As measured, TiCu2Al (Fm-3m) has a volume of 13.66 Å³/atom (diffraction). SevenNet-0 (machine-learned potential) gives TiCu₂Al (space group P6₃/mmc) a cell volume per atom of 14.3 Å^3/atom.

GGA-PBEsol gives Sn3PbS2Se2 (space group C2/m) a theoretical electronic band gap of 0.00 eV.